Computed values

crystal & space group & system & experimental value & method & remark & result \\
\hline
tetragonal MnGaGe & #129 & - & ordered moment = 1.66 μB (Cu2Sb type, for Mn, M(I) site) & DFT (r2SCAN) & - & density of states within about 0.4 eV of the Fermi level 0.455 states/eV per atom; spin polarisation near the Fermi level -21.28 %; largest spin moment on one atom 3.369 μB \\
RbSnCl2I & P21/m & (110) surface, 9.2 Å film & - & DFT-LDA & - & ionization potential 6.31 eV \\
tetragonal Sr2Pd4PAs3 & #115 & substitutional silicon on the arsenic site (5-fold site), 1/12 substitution & - & DFT (r2SCAN) & - & density of states within about 0.4 eV of the Fermi level 0.455 states/eV per atom \\
trigonal BeCdSSe (11-20) & #156 & thickness t = 17.1 Å & - & r2SCAN+rVV10 & - & electron affinity 3.47 eV \\
monoclinic SrCa3Pd4Cu2Ge6 & #8 & - & - & PET-OMat-S (machine-learned potential) & - & shear modulus (Hill average) 25.98 GPa; Young's modulus (Hill average) 69.14 GPa; highest zone-centre vibration of the computed cell 243.8 cm⁻¹; energy of mixing from Ca2Pd2CuGe3 and Sr2Pd2CuGe3 in the Amm2 structure 0.455 meV/atom; Poisson's ratio (Hill average) 0.331; longitudinal speed of sound in a polycrystal 4.094 km/s \\
tetragonal Sc5IrZn4 (101) & #123 & thickness t = 12.8 Å & - & DFT (PBEsol) & - & surface energy 1.69 J/m² \\
orthorhombic ordered Mg0.2Zn0.8O (010) & #71 & thickness t = 6.4 Å & Mg0.2Zn0.8O (P63mc): electron affinity = 3.7 eV (film, UPS and UV-vis Tauc gap) & hybrid DFT (HSE06) & - & electron affinity 3.03 eV \\
monoclinic Hf3Co4Ge4 & #12 & substitutional tungsten on the hafnium site (6-fold site), 1/9 substitution & - & DFT (r2SCAN) & - & density of states within about 0.4 eV of the Fermi level 0.608 states/eV per atom \\
monoclinic Ag2In2SeTe3 & #5 & substitutional mercury on the indium site, 1/8 substitution & - & hybrid DFT (HSE06) & - & calculated widest gap near the Fermi level 0.864 eV; calculated gap between filled and empty levels 0.000 eV \\
tetragonal IrRh4Al5 & #123 & neutral antisite aluminum on the iridium sublattice, calculated in a cell of 40 atoms & - & DFT (PBEsol) & - & density of states within about 0.4 eV of the Fermi level 0.350 states/eV per atom \\
monoclinic Sc6AsS5 & #12 & - & - & DFT (r2SCAN) & - & lattice constant a 6.437 Å; lattice constant b 11.14 Å; lattice constant c 6.441 Å; β of the conventional cell 109.5 ° \\
tetragonal La2Rh3ZnSi4 & #115 & - & - & MS0 & - & density of states within about 0.4 eV of the Fermi level 0.595 states/eV per atom \\
cubic Np4SO3 & #221 & - & - & SevenNet-l3i5 (machine-learned potential) & - & shear modulus (Hill average) 30.07 GPa; Young's modulus (Hill average) 83.28 GPa; highest zone-centre vibration of the computed cell 249.9 cm⁻¹; energy of mixing from NpS and NpO in the Fm-3m structure 464.3 meV/atom; Poisson's ratio (Hill average) 0.385; longitudinal speed of sound in a polycrystal 3.662 km/s \\
cubic strontium hexafluorogermanate & #225 & - & - & N12 & - & mean electron mass 0.72 electron masses \\
AgCu6 & R-3 & In substituting for Ag, 1 in 4 & - & DFT (r2SCAN) & - & lattice constant a 6.875 Å; lattice constant c 6.382 Å; mean distance from the doped site to its 12 nearest neighbours 2.652 Å; change in volume per atom 1.060 % \\
tetragonal Ag3Cu & #129 & - & - & DFT (PBEsol) & - & density of states within about 0.4 eV of the Fermi level 0.289 states/eV per atom \\
tetragonal Ag2Al (110) & #129 & thickness t = 8.1 Å & - & AM05 & doubtful: it includes the strain energy of another functional's geometry & surface energy 1.19 J/m² \\
Zn3WN4 & I-42m & P substituting for N, 1 in 16 & undoped Zn3WN4 (Pmn21): band gap = 4.0 eV (powder, diffuse reflectance) & DD-RSH-CAM & - & calculated widest gap near the Fermi level 2.607 eV; calculated gap between filled and empty levels 2.607 eV \\
tetragonal ScTa8 & #139 & - & - & DFT (r2SCAN) & - & volume 18.6 Å³ per atom \\
tantalum(IV) sulfide & - & substitutional arsenic on the sulfur site in a sheet, 1/24 substitution & - & PET-OMAD-S (machine-learned potential) & - & substitution energy 1.67 eV \\
triclinic NiNb2S4TeSe & #2 & - & - & PET-OMat-S (machine-learned potential) & doubtful: it includes the strain energy of another functional's geometry & energy of formation -0.71 eV per atom \\
monoclinic ScCu9Al2 & #12 & neutral vacancy on the aluminum sublattice, 36-atom supercell, referenced to the pure elements & - & hybrid DFT (HSE06) & doubtful: it includes the strain energy of another functional's geometry & defect formation energy 1.79 eV \\
orthorhombic ordered W0.75Mo0.25Si2 & #65 & - & - & DFT (r2SCAN) & - & density of states within about 0.4 eV of the Fermi level 0.102 states/eV per atom \\
cubic caesium cadmium chloride & - & - & - & DFT (r2SCAN) & - & mean electron mass 0.27 electron masses \\